First-principles data

La2 Mg1 O6 Ti1 (P2_1/c, no. 14) was studied in CHGNet 0.3.0 (machine-learned potential), where its volume equals 12.5 Å³/atom. In the lab, La2 Mg1 O6 Ti1 (P21/c) shows a volume of 12.10 Å³/atom (diffraction).
CuAu-I-type MnPd was studied in DFT-LDA (remark: not the ground state), where its volume equals 13.9 Å³/atom. In the lab, MnPd (P4/mmm) shows a volume of 14.84 Å³/atom (diffraction).
Au3 O8 Sb3 Sr2 (R32, no. 155) was studied in SevenNet-l3i5 (machine-learned potential), where its volume equals 15.9 Å³/atom.
Within CHGNet 0.3.0+D3(BJ) (machine-learned potential), Bi1 Li1 O12 V4 (P-1, no. 2) (at a pressure of 2.5 GPa) is found to have a volume of 11.4 Å³/atom.
Fe1 Ni1 O2 (P4/mmm, no. 123) (-2.25% equibiaxial strain in (001)) was studied in GGA-PBEsol, where its volume equals 9.1 Å³/atom.
Within GGA-PBE, double perovskite ScPb2SbO6 is found to have a volume of 13.7 Å³/atom.
Within DFT-LDA, vacancy-ordered double perovskite Rb2SnBr6 (at a pressure of 2 GPa) is found to have a volume of 28.8 Å³/atom.
Within SevenNet-0 (machine-learned potential), alpha-CsCl (Pm-3m, no. 221) (+0.5% equibiaxial strain in (111)) is found to have a volume of 37.4 Å³/atom. Experiment gives unstrained CsCl (Pm-3m) a volume of 35.04 Å³/atom (diffraction).
Within GGA-PBEsol, Sn4Ge2Se3Te3 (P2/m) (at 8 GPa) is found to have a volume of 24.0 Å³/atom.
Si2 Sn1 (Fm-3m, no. 225) was studied in GGA-PBE, where its volume equals 23.5 Å³/atom.
Au3Ag2Sn (C2/m) was studied in r²SCAN, where its volume equals 18.5 Å³/atom.
Within PET-MAD-S 1.6 (machine-learned potential), Au3 K2 (Immm, no. 71) (+1.2% equibiaxial strain in (001)) is found to have a volume of 27.7 Å³/atom. Experiment gives unstrained Au3 K2 (Immm) a volume of 27.04 Å³/atom (diffraction).